First-principles data

At the GGA-PBE level, Ga$_2$AlAs$_3$ (I-4m2) (+1% uniaxial strain along [110]) shows a cell volume per atom of 23.8 Å^3/atom. At the MACE-MPA-0 (machine-learned potential) level, Ti$_2$NbN$_3$ (C2/m) (-1% biaxial strain in the (001) plane) shows a cell volume per atom of 9.9 Å^3/atom. At the DFT-LDA level, InBAl$_2$N$_4$ (P-42m) shows a cell volume per atom of 10.0 Å^3/atom. At the GGA-PBEsol level, ordered Sn$_{0.25}$Ge$_{0.25}$Si$_{0.5}$O$_2$ (Cmm2) shows a cell volume per atom of 9.4 Å^3/atom. At the GGA-PBEsol level, ordered PbZr$_{0.5}$Ti$_{0.5}$O$_3$ (Amm2) shows a cell volume per atom of 13.6 Å^3/atom. According to GGA-PBE, VNiSi (F-43m) has a cell volume per atom of 13.8 Å^3/atom. According to BLYP, TiGeO4 (F-43m) (at 3 GPa) has a cell volume per atom of 23.1 Å^3/atom. At the r²SCAN level, ordered Si$_{0.5}$Ge$_{0.5}$ (P3m1) shows a cell volume per atom of 21.3 Å^3/atom. According to GGA-PBE, ordered In$_{0.25}$Ga$_{0.25}$Al$_{0.5}$N (Cm) (-0.8% biaxial strain in the (001) plane) has a cell volume per atom of 12.0 Å^3/atom. According to r²SCAN, YAl$_3$N$_4$ (Pm-3m) has a cell volume per atom of 10.4 Å^3/atom. At the SevenNet-l3i5 (machine-learned potential) level, Ni$_2$AuIn$_3$ (Cccm) (at 2.5 GPa) shows a cell volume per atom of 19.0 Å^3/atom. At the r²SCAN level, chalcopyrite AgInS$_2$ shows a cell volume per atom of 24.6 Å^3/atom. As measured, it has a volume of 24.16 Å³/atom (diffraction).